Calculated properties

Ru3Ta3Ge2Si [No. 174]
functional: MACE-MPA-0 (machine-learned potential)
remark: without LO-TO splitting
highest Γ-point phonon frequency: 380 1/cm

wurtzite AlSb [P63mc], -2.4% biaxial strain in the (11-20) plane
functional: DFT (PBE)
remark: without LO-TO splitting
highest Γ-point phonon frequency: 327 1/cm
measured: unstrained AlSb (F-43m): highest zone-centre phonon = 319 cm⁻¹ (infrared reststrahlen reflectivity)

Ag3Li3Cl5Br [No. 156]
functional: SevenNet-l3i5 (machine-learned potential)
remark: without LO-TO splitting
highest Γ-point phonon frequency: 352 1/cm

AgLiClBr [No. 123]
functional: PBE+D3
remark: without LO-TO splitting
highest Γ-point phonon frequency: 164 1/cm

C, sheet
functional: DFT (PBE)
remark: without LO-TO splitting
highest Γ-point phonon frequency: 1563 1/cm

zincblende BP [No. 216], +1.5% biaxial strain parallel to (001)
functional: r²SCAN+D3(BJ)-ATM
remark: without LO-TO splitting
highest Γ-point phonon frequency: 808 1/cm
measured: unstrained BP (zinc blende, F-43m): highest zone-centre phonon = 794 cm⁻¹ (300 K, Raman scattering)

Al2Pd [No. 225]
functional: DFT (PBE)
remark: without LO-TO splitting
highest Γ-point phonon frequency: 270 1/cm

ordered Rb0.5K0.5AlF4 [No. 65]
functional: rVV10
remark: without LO-TO splitting
highest Γ-point phonon frequency: 637 1/cm

GaInPSb [R3m], +0.8% uniaxial strain along [0001]
functional: PET-MAD-S 1.6 (machine-learned potential)
remark: without LO-TO splitting
highest Γ-point phonon frequency: 326 1/cm

AlYO3 [No. 160]
functional: SevenNet-0+D3(BJ) (machine-learned potential)
remark: without LO-TO splitting
highest Γ-point phonon frequency: 655 1/cm

PtS [No. 131], +0.75% biaxial strain parallel to (001)
functional: DFT (PBEsol)
remark: without LO-TO splitting
highest Γ-point phonon frequency: 475 1/cm

nickeline (NiAs)
functional: r2SCAN meta-GGA
remark: without LO-TO splitting
highest Γ-point phonon frequency: 284 1/cm

WTe2, two-dimensional (2D) nanosheet, biaxial strain ε_∥ = +3%
functional: DFT (PBEsol)
remark: without LO-TO splitting
highest Γ-point phonon frequency: 242 1/cm

MoSeTe, sheet
functional: PET-OMAD-S (machine-learned potential)
remark: without LO-TO splitting
highest Γ-point phonon frequency: 324 1/cm

ZnTe
functional: DFT (PBEsol)
remark: without LO-TO splitting
highest Γ-point phonon frequency: 182 1/cm
measured: highest zone-centre phonon = 177 cm⁻¹ (zinc blende, single crystal, 300 K, off-resonance Raman)

rock-salt AgF [Fm-3m], +1.2% uniaxial strain along [001]
functional: optB88-vdW
remark: doubtful; without LO-TO splitting
highest Γ-point phonon frequency: 174 1/cm
measured: unstrained AgF (Fm-3m): zone-centre TO phonon = 176 cm⁻¹ (low temperature)

SnFCl [No. 129]
functional: AM05
remark: without LO-TO splitting
highest Γ-point phonon frequency: 291 1/cm

MoSi2-type Hf2Cu [I4/mmm], +1.6% biaxial strain in the (001) plane, other dimensions held
functional: DFT (PBEsol)
remark: without LO-TO splitting
highest Γ-point phonon frequency: 155 1/cm

Al2Ru [No. 139]
functional: DFT (PBE)
remark: without LO-TO splitting
highest Γ-point phonon frequency: 440 1/cm

PbSiSb2 [No. 160]
functional: PET-OMat-S (machine-learned potential)
remark: without LO-TO splitting
highest Γ-point phonon frequency: 258 1/cm

InGaPAs [P3m1], -2.4% biaxial strain in the (0001) plane, other dimensions held
functional: MACE-MPA-0 (machine-learned potential)
remark: without LO-TO splitting
highest Γ-point phonon frequency: 312 1/cm

Al2CS [No. 160]
functional: DFT (PBEsol)
remark: without LO-TO splitting
highest Γ-point phonon frequency: 730 1/cm

Sn8AuSb [No. 21]
functional: PET-OMAD-S (machine-learned potential)
remark: without LO-TO splitting
highest Γ-point phonon frequency: 135 1/cm

Ba2BiTaO6 [R-3], +1.6% biaxial strain in the (0001) plane
functional: DFT (PBEsol)
remark: without LO-TO splitting
highest Γ-point phonon frequency: 741 1/cm

orthorhombic TiBaO3, uniaxial ε_[001] = +1.5%, ε_⊥ = 0
functional: DFT (PBEsol)
remark: without LO-TO splitting
highest Γ-point phonon frequency: 536 1/cm
measured: unstrained TiBaO3 (Amm2): highest zone-centre phonon = 532 cm⁻¹ (Raman scattering)

LiInO2 [I41/amd], -2.4% biaxial strain in the (001) plane
functional: DFT (PBEsol)
remark: without LO-TO splitting
highest Γ-point phonon frequency: 612 1/cm

TiBaS3 [No. 160]
functional: SCAN
remark: without LO-TO splitting
highest Γ-point phonon frequency: 327 1/cm
measured: TiBaS3 (hexagonal room-temperature phase, P63cm): highest zone-centre phonon = 385 cm⁻¹ (300 K, polarized Raman)

Ga2AsBi [P-4m2], -0.75% biaxial strain in the (110) plane
functional: SevenNet-0 (machine-learned potential)
remark: without LO-TO splitting
highest Γ-point phonon frequency: 193 1/cm

4H-SiC [P63mc]
functional: PET-OMat-S (machine-learned potential)
remark: without LO-TO splitting
highest Γ-point phonon frequency: 903 1/cm
measured: SiC (3-layer polytype, F-43m): highest zone-centre phonon = 795 cm⁻¹ (Raman)

cubic TiCaO3 [No. 221], P = 1.5 GPa
functional: rigid-ion Morse (force field)
remark: without LO-TO splitting
highest Γ-point phonon frequency: 762 1/cm

Sb2SeTe2, two-dimensional (2D) nanosheet
functional: DFT (PBE)
remark: without LO-TO splitting
highest Γ-point phonon frequency: 178 1/cm

CuPt-ordered In0.5Ga0.5P, -0.75% biaxial strain parallel to (0001)
functional: DFT (PBE)
remark: without LO-TO splitting
highest Γ-point phonon frequency: 341 1/cm
measured: unstrained In0.5Ga0.5P (alloy, F-43m): highest zone-centre phonon = 372 cm⁻¹ (infrared transmission)